{"compound": "ZrSi3O8", "space_group": "#143", "method": "TPSS", "remark": "doubtful: it includes the strain energy of another functional's geometry", "ΔEf [eV/atom]": -2.96}
{"compound": "Sr2HfSnO6", "space_group": "#12", "system": "P = 1.5 GPa", "method": "optB88-vdW", "remark": "doubtful", "directionally averaged hole effective mass (harmonic mean) [m_e]": 2.206}
{"compound": "YH2F", "space_group": "#123", "system": "P = 3 GPa", "method": "r²SCAN", "calculated energy band gap [eV]": 2.79}
{"compound": "HfSnSe4", "space_group": "#164", "method": "PBE+D3(BJ)", "elastic tensor component C33 [GPa]": 38.90, "elastic tensor component C44 [GPa]": 10.32, "Poisson's ratio (Hill)": 0.239}
{"compound": "TiMoS3Se", "space_group": "#156", "method": "r2SCAN+rVV10", "remark": "doubtful: the average over energy may be far from the value at the Fermi level itself, and can even change the other way", "DOS within ~0.2 eV of EF [states/eV per atom]": 0.110}
{"compound": "PtSi", "space_group": "P213", "method": "GGA-PBEsol", "DOS within ~0.2 eV of EF [states/eV per atom]": 0.229}
{"compound": "GaAlN2", "space_group": "#156", "system": "-1.6% (0001) biaxial strain", "method": "r²SCAN", "directionally averaged hole effective mass (harmonic mean) [m_e]": 0.680, "elastic strain energy [meV/atom]": 8.700, "average in-plane stress (σxx + σyy)/2 (tensile > 0) [GPa]": -7.910}
{"compound": "Sn2ZrTiO6", "space_group": "#99", "system": "P = 4 GPa", "method": "PET-MAD-S 1.6 (machine-learned potential)", "average volume per atom [Å³ per atom]": 13.2}
{"compound": "Au2CuInSn", "space_group": "#156", "method": "PET-OMAD-S (machine-learned potential)", "remark": "without LO-TO splitting", "highest Γ-point phonon frequency [cm^-1]": 168}
{"compound": "NdAlGe", "space_group": "#109", "method": "LAK", "net magnetic moment μ [Bohr magnetons per atom]": 1.12, "measured": "saturation moment per atom = 0.9667 μB (LaPtSi-type tetragonal, single crystal, in a saturating field, 2 K, magnetisation)"}
{"compound": "AgBiO2", "space_group": "#166", "method": "r²SCAN", "lowest ω_opt(Γ) (< 0 if imaginary) [cm^-1]": 32.63}
{"compound": "AlBa2NbO6", "space_group": "#123", "method": "r²SCAN", "elastic tensor component C33 [GPa]": 241.1, "elastic tensor component C44 [GPa]": 129.2}
{"compound": "RuIrCo2", "space_group": "#12", "system": "ε_[010] = -1.6%, uniaxial", "method": "PET-OMat-S (machine-learned potential)", "elastic strain energy [meV/atom]": 4.062, "uniaxial stress (+ tensile, − compressive) [GPa]": -6.569}
{"compound": "Hf2Ti2VN5", "space_group": "#139", "system": "+1% (001) biaxial strain", "method": "GGA-PBE", "calculated energy band gap [eV]": 0.00}
{"compound": "Ga4As3P", "space_group": "#8", "system": "-2% (001) biaxial strain", "method": "HSE06@PBE", "calculated energy band gap [eV]": 1.48, "measured": "Ga4As3P (alloy, F-43m): band gap = 1.72 eV (film, photoluminescence)"}
{"compound": "W2S3Se", "space_group": "#11", "method": "MACE-MPA-0+D3(BJ) (machine-learned potential)", "ΔEf [eV/atom]": -0.86}
{"compound": "Ir2CrO6", "space_group": "#136", "method": "PBE+U", "average volume per atom [Å³ per atom]": 10.8}
{"compound": "In6WO12", "space_group": "#148", "system": "+3% (0001) biaxial strain", "method": "GGA-PBEsol", "lattice strain Δd/d0 of the (0001) planes [%]": -2.447}
{"compound": "Hg5Se2Te3", "space_group": "#119", "method": "RPBE", "ΔEf [eV/atom]": -0.33}
{"compound": "MgHgAl4O8", "space_group": "#216", "method": "GGA-PBEsol", "static k value": 9.8}
{"compound": "WTi4C5", "space_group": "#166", "method": "SevenNet-0 (machine-learned potential)", "ΔEf [eV/atom]": -0.77}
{"compound": "ZrTi3O8", "space_group": "#8", "method": "GGA-PBE", "remark": "doubtful", "average electron effective mass [m_e]": 2.42}
{"compound": "SnSi3O8", "space_group": "#12", "system": "-0.5% (100) biaxial strain", "method": "GLLB-SC", "average electron effective mass [m_e]": 0.44}
{"compound": "h-boron nitride", "space_group": "#194", "system": "+3% (0001) biaxial strain", "method": "SCAN", "calculated minimum direct energy gap [eV]": 3.781, "measured": "BN (hexagonal layered, P63/mmc): smallest direct gap = 6.36 eV (film, 300 K, photocurrent excitation spectroscopy)"}
{"compound": "silicon(IV) sulfide", "system": "free-standing 2D crystal", "method": "GGA-PBEsol", "directionally averaged hole effective mass (harmonic mean) [m_e]": 0.597, "average two-dimensional elastic modulus E2D [N/m]": 14.11}
{"compound": "In2Ga3N2As3", "space_group": "#44", "system": "ε_[100] = +0.5%, uniaxial", "method": "r2SCAN+D3(BJ)", "calculated energy band gap [eV]": 0.00}
{"compound": "Ga3PAs2", "space_group": "#156", "method": "GGA-PBEsol", "average volume per atom [Å³ per atom]": 21.8}
{"compound": "W2MoSi6", "space_group": "#21", "system": "-1% (010) biaxial strain", "method": "GGA-PBEsol", "first-shell W bond distance (max.) [Å]": 2.646, "lattice strain Δd/d0 of the (010) planes [%]": 0.539}
{"compound": "MnFe2Ni9", "space_group": "#123", "system": "+3% (110) biaxial strain", "method": "GGA-PBEsol", "lattice strain Δd/d0 of the (110) planes [%]": -1.683}
{"compound": "Na2MoO4", "space_group": "Fd-3m", "system": "+2% biaxial strain in the (001) plane, other dimensions held", "method": "GGA-PBEsol", "calculated energy band gap [eV]": 4.41, "measured": "unstrained Na2MoO4 (Fd-3m): optical gap = 4.57 eV (absorption edge from [F(R)hv]^2 plot, UV-Vis diffuse reflectance)"}
{"compound": "CuAu-I AlGaAs2", "method": "GW (G0W0@PBE)", "calculated energy band gap [eV]": 1.62}
{"compound": "Mo2S3Se", "space_group": "#156", "system": "ε_[11-20] = +2.4%, uniaxial", "method": "PBE+D3(BJ)", "calculated minimum direct energy gap [eV]": 1.217}